{"compound": "Ta3Nb2VN6", "space_group": "P3", "method": "RPBE", "volume per atom [Å3/atom]": 12}
{"compound": "NaCl-type LaP", "method": "PBE", "volume per atom [Å3/atom]": 28, "measured": "volume 27.18 Å³/atom (diffraction)"}
{"compound": "cubic Al-Re compound AlRe3", "space_group": "Fm-3m, no. 225", "method": "PBEsol", "volume per atom [Å3/atom]": 14}
{"compound": "tetragonal zirconium titanium cobalt silicide ZrTiCoSi2", "space_group": "I-4m2, no. 119", "method": "PBEsol", "volume per atom [Å3/atom]": 15}